DFT-HSE06 run on Cd3ZnS3Te in P3m1, at 2 GPa finished: lattice constant a = 4.135 Å, lattice constant c = 13.72 Å, density = 5.121 g/cm³, mean distance to the nearest neighbour = 2.489 Å, shortest distance from Cd to its first shell of neighbours = 2.503 Å, longest distance from Cd to its first shell of neighbours = 2.783 Å
HSEsol run on orthorhombic Ni5In3 in Cmmm, (010) in-plane biaxial strain of +1.6%, no out-of-plane cell relaxation (remark: doubtful: the k-mesh, or the interpolation on it, may be too coarse) finished: density of states within about 0.2 eV of the Fermi level = 0.416 states/eV per atom
DFT-HSE06 run on cubic TiNiAgAl in F-43m finished: volume = 14.4 Å³ per atom
DFT-r2SCAN run on monoclinic Ti2SnS4Te2 in Cm finished: density of states within about 0.2 eV of the Fermi level = 0.245 states/eV per atom
DFT-r2SCAN run on tetragonal Fe3PtNi12 in P4/mmm finished: net moment = 1.14 μB per atom
DFT-PBEsol run on tetragonal SiC in I-4 finished: shear modulus (Hill average) = 149.9 GPa, Young's modulus (Hill average) = 359.0 GPa, elastic constant C11 = 364.0 GPa, elastic constant C12 = 93.89 GPa, elastic constant C13 = 122.2 GPa [expt.: SiC (phase not stated): shear modulus 192 GPa (ceramic, armour-grade tile, density 3.154 g/cm3, ultrasonic), Young's modulus 440 GPa (ceramic, highly dense)]
DFT (LDA) run on tetragonal CoNi5Ir in I4mm (remark: doubtful: it includes the strain energy of another functional's geometry) finished: energy of formation = 0.09 eV per atom
DFT-PBEsol run on Ti5MoCo4 in P4/mmm, +0.75% biaxial strain in the (001) plane finished: density of states within about 0.2 eV of the Fermi level = 1.018 states/eV per atom, energy relative to the unstrained cell = 1.330 meV/atom, mean in-plane stress, positive in tension = 2.561 GPa
DFT-HSE06 run on orthorhombic K2CdSiTe4 in Fmm2 finished: computed band gap = 1.38 eV
DFT-r2SCAN run on Sn3Pb3Se5Te in P4mm finished: mean electron mass = 0.69 electron masses
DFT-r2SCAN run on Co3Rh5 in P4/mmm (remark: doubtful) finished: volume = 13.0 Å³ per atom
DFT-r2SCAN run on tetragonal Nb5Se4 in I4/m, biaxially strained by +1% in the (110) plane finished: volume = 19.2 Å³ per atom
DFT-r2SCAN run on tetragonal PtRhCo8 in P4/m, (001) in-plane biaxial strain of +3%, no out-of-plane cell relaxation finished: mean distance to the nearest neighbour = 2.555 Å, shortest distance from Rh to its first shell of neighbours = 2.604 Å, longest distance from Rh to its first shell of neighbours = 2.613 Å
HSE12s run on monoclinic Ag2CdGeSe3Te in Cm, uniaxial strain ε = +1% along [100] finished: computed smallest direct gap = 0.788 eV
BEEF-vdW run on rhombohedral Pt2PdNi4 in R3m, nonmagnetic calculation finished: computed band gap = 0.00 eV
DFT-PBEsol run on hexagonal Hf3IrPdIn3 in P-6, biaxially strained by -2% in the (11-20) plane finished: volume = 19.1 Å³ per atom
DFT-PBEsol run on monoclinic ordered CsK0.5Rb0.5S3 in Cm finished: static permittivity = 7.5
DFT (LDA) run on Zr2TiPtSe8 in P2/m (remark: doubtful: it includes the strain energy of another functional's geometry) finished: energy of formation = -1.02 eV per atom
DFT-r2SCAN run on rhombohedral ordered Hg0.2Zn0.8Te in R3m, +2% uniaxial deformation along [0001], cell otherwise fixed finished: mean electron mass = 0.08 electron masses
PET-OMat-S (machine-learned potential) run on rhombohedral MnCr2GeS6 in R3, ordered R3 structure with 75% unlike-atom pairs finished: volume = 17.7 Å³ per atom
rVV10 run on orthorhombic SiCl2F3I in Cmce (remark: without LO-TO splitting) finished: top optical phonon = 958 cm⁻¹
DFT-r2SCAN run on rhombohedral WMo2Ni in R-3m, lattice parameters set to NbMo2Ni values finished: density of states within about 0.2 eV of the Fermi level = 0.915 states/eV per atom, mean Fermi velocity = 4.258 10⁵ m/s
DFT-HSE06 run on Pb2YNbO6 in C2/m finished: computed band gap = 3.11 eV
DFT-PBEsol run on monoclinic Cu5Ge in C2/m finished: volume = 12.0 Å³ per atom
PET-OMAD-S (machine-learned potential) run on rhombohedral Hf2V3Rh in R-3m, biaxially strained by -1% in the (0001) plane finished: volume = 15.6 Å³ per atom
DFT-r2SCAN run on monoclinic Ga4BAs3Sb2 in Cm finished: computed band gap = 0.55 eV
DFT (LDA) run on monoclinic Sr2CaZr3O9 in Pm finished: mean electron mass = 0.72 electron masses
optB88-vdW run on hexagonal FeCo4Pt in P6/mmm, applied [0001]–[11-20] shear of +1.5% finished: net moment = 1.62 μB per atom
DFT-r2SCAN run on rhombohedral BaGa2GeO6 in R3, ordered R3 structure with 33% unlike-atom pairs finished: computed band gap = 1.29 eV
SOGGA run on cubic ZrNi4Sb in F-43m, biaxially strained by -1.2% in the (001) plane finished: density of states within about 0.2 eV of the Fermi level = 0.642 states/eV per atom, spin polarisation near the Fermi level = -31.99 %, largest spin moment on one atom = 0.242 μB
DFT (LDA) run on trigonal ordered Cd0.125Hg0.375Zn0.5Te in P3m1 (remark: doubtful: it includes the strain energy of another functional's geometry) finished: energy of formation = -0.24 eV per atom
rev-vdW-DF2 run on tetragonal BaIn2O4 in I4/mmm finished: volume = 15.0 Å³ per atom [expt.: BaIn2O4 (P21/c): volume 14.68 Å³/atom (diffraction)]